DFT results

| compound | symmetry | system | functional | result | observed |
|---|---|---|---|---|---|
| KHf2N3 | P-3m1 | - | r2SCAN | electron effective mass 0.55 electron masses | - |
| AlGaN2 | Pmmn | +4.5% shear strain between [010] and [001] | PBEsol | computed band gap 2.02 eV | - |
| BaZnSi | P63/mmc | - | HSE06 | volume 27.2 Å³ per atom | volume 26.90 Å³/atom (diffraction) |
| Sr2SeH2 | I4/mmm | on the lattice of Sr2TeH2 | LMBJ | computed band gap 3.19 eV | - |